When rhombohedral BaPdCuGa (R3m) is calculated with SevenNet-0 (machine-learned potential), the shear modulus (Hill average) is 17.53 GPa, the Young's modulus (Hill average) is 47.16 GPa, the elastic constant C11 is 95.31 GPa, the elastic constant C12 is 52.89 GPa, the elastic constant C13 is 28.05 GPa and the elastic constant C33 is 65.61 GPa.
When monoclinic In4AlP2Sb3 (C2) (sheared by +5.4% between the [001] and [010] axes) is calculated with B3LYP, the calculated band gap is 1.08 eV.
When monoclinic W2Pt4Ni3 (C2/m) is calculated with DFT (PBEsol), the elastic Debye temperature is 366.5 K.
When orthorhombic TiWNiSi3 (Amm2) is calculated with HSE06 hybrid DFT, the density of states within about 0.2 eV of the Fermi level is 0.324 states/eV per atom.
We ran HSE06 hybrid DFT on orthorhombic TaNiGe (Imm2) and found that its calculated band gap is 0.00 eV.
We ran BEEF-vdW on tetragonal Ti6IrCo (I4/mmm) (remark: doubtful: it includes the strain energy of another functional's geometry) and found that its formation energy is -0.34 eV per atom.
We ran DFT (PBEsol) on RbLiMoO4 (P31c) (+0.5% biaxial strain in the (0001) plane) and found that its calculated band gap is 4.52 eV.
When CdPb4S5 (I4/mmm) (-1% uniaxial strain along [100]) is calculated with r2SCAN meta-GGA, the volume is 25.6 Å³ per atom.
We ran HSE06 hybrid DFT on tetragonal LiHg2TlS4 (I-42m) and found that its volume is 24.9 Å³ per atom.
We ran r2SCAN meta-GGA on rhombohedral Sc4RhNi2Ga (R-3m) and found that its formation energy is -0.67 eV per atom.
When hexagonal lead telluride (P63mc) is calculated with DFT-LDA, the calculated band gap is 0.00 eV. In experiments on PbTe (face-centred cubic), the band gap is 0.29 eV.
We ran MACE-MPA-0 (machine-learned potential) on La2FeScSe6 (Fm-3m) and found that its formation energy is -1.16 eV per atom.
When rhombohedral Ni3InSnS2 (R-3m) is calculated with r2SCAN meta-GGA, the volume is 16.0 Å³ per atom.
When orthorhombic CuO2F (C2221) ((001) in-plane biaxial strain of -1%) is calculated with r2SCAN+D3(BJ), the longest distance from F to its first shell of neighbours is 1.898 Å and the strain normal to the (001) plane is 0.931 %.
When rhombohedral tellurium trioxide (R-3c) (-0.8% uniaxial deformation along [0001]) is calculated with DFT (PBEsol), the volume is 11.7 Å³ per atom. Measurements on unstrained TeO3 (R-3c) find a volume of 11.27 Å³/atom (diffraction).
When tetragonal Hf5Ir4Pd (P4/mmm) is calculated with DFT-LDA, the density of states within about 0.2 eV of the Fermi level is 0.770 states/eV per atom.
We ran N12 on orthorhombic Ti2Ta3V3 (Immm) (at 20 gigapascals) and found that its density of states within about 0.2 eV of the Fermi level is 1.515 states/eV per atom.
When beta-tridymite silica (P63/mmc) is calculated with mTASK, the mean electron effective mass is 0.58 electron masses. Experiment gives SiO2 (amorphous) an electron mass of 0.5 m_e (film, tunnelling effective mass, thermally grown thin oxide, Fowler-Nordheim tunnelling).
We ran SCAN+rVV10 on KLiMnCl6 (P312) (remark: doubtful: it includes the strain energy of another functional's geometry) and found that its formation energy is -1.65 eV per atom.
We ran PET-OMat-S+D3(BJ) (machine-learned potential) on C4Cl6Ge2O4Ru (P21/c) (at 2 GPa) and found that its volume is 19.3 Å³ per atom. Experiment gives C4Cl6Ge2O4Ru (P21/c) at ambient pressure a volume of 22.58 Å³/atom (diffraction).
When rhombohedral InGa6As6Sb (R3m) (at 6 gigapascals) is calculated with SOGGA, the volume is 22.2 Å³ per atom.
When monoclinic MgLa2FeO6 (C2/m) is calculated with SCAN, the density of states within about 0.2 eV of the Fermi level is 0.413 states/eV per atom, the spin polarisation near the Fermi level is -100 % and the largest spin moment on one atom is 1.661 μB.
We ran DFT (PBEsol) on trigonal bismuth oxide (P31c) ((0001) in-plane biaxial strain of -1.2%) and found that its lattice constant a is 7.589 Å, its lattice constant c is 6.017 Å, its density is 10.31 g/cm³, its mean distance to the nearest neighbour is 2.160 Å, its shortest distance from Bi to its first shell of neighbours is 2.158 Å and its longest distance from Bi to its first shell of neighbours is 2.467 Å. Experimentally, unstrained Bi2O3 (monoclinic, P21/c) has a density of 9200 kg/m³.
When triclinic C6H5FN2 (P-1) (at 4 gigapascals) is calculated with rVV10, the calculated smallest direct gap is 3.113 eV.
When Mn2Zr3SiSn3 (P63/mcm) is calculated with DFT (PBE), the net magnetic moment is 0.71 μB per atom.
When cubic V3Cu (Pm-3m) is calculated with PET-OMAD-S (machine-learned potential), the formation energy is 0.11 eV per atom.
When tetragonal Sr2OPo (P4/nmm) is calculated with mBJ, the mean electron effective mass is 0.39 electron masses.
We ran r2SCAN+D3(BJ) on C2H6O6 (P21/c) and found that its lattice constant a is 5.801 Å, its lattice constant b is 3.450 Å, its lattice constant c is 11.57 Å, its density is 1.869 g/cm³, its mean distance to the nearest neighbour is 1.123 Å and its β of the conventional cell is 104.7 °. Experimentally, it has a = 6.121, c = 11.89 Å (298 K, powder X-ray diffraction, on the paper's own axes).
We ran r2SCAN-L on tetragonal PdCu2Al3 (P4/mmm) ((001) in-plane biaxial strain of +1.6%) and found that its volume is 13.6 Å³ per atom.
We ran HSE06 hybrid DFT on monoclinic Au8Ag2InGa (C2/m) (C2/m ordering) and found that its calculated band gap is 0.00 eV.
We ran TASK on rhombohedral HfOI2 (R3m) (at 1.5 gigapascals) and found that its median energy of the optical transitions is 6.399 eV.
We ran PET-OMAD-S+D3(BJ) (machine-learned potential) on tetragonal Sr4PBiS (I4mm) and found that its volume is 32.7 Å³ per atom.